Calculated properties

| compound | space group | system | method | volume [Å³/atom] | expt. |
|---|---|---|---|---|---|
| InGa4N3Sb2 | R3m | - | HSE06 | 17.6 | - |
| ZnPdLa2As2O2 | No. 115 | -0.8% [100] uniaxial strain | MACE-MPA-0 (machine-learned potential) | 18.4 | - |
| GaPO4 (gallium orthophosphate) | No. 82 | - | PBEsol | 15.1 | GaPO4 (P3121): volume 12.60 Å³/atom (173 K, diffraction) |
| CdNi6Ta | No. 123 | - | BEEF-vdW | 12.9 | - |
| CuTaHf | No. 123 | - | HSE12+SOC | 17.6 | - |
| ordered Si0.5Sn0.5 | No. 69 | (010) biaxial strain, ε = +1.6% | SevenNet-l3i5 (machine-learned potential) | 29.4 | - |
| AuLaSb2 | No. 129 | - | r²SCAN+SOC | 26.4 | volume 25.66 Å³/atom (diffraction) |
| CaGa2Si2 | P-3m1 | - | r²SCAN+rVV10 | 20.7 | - |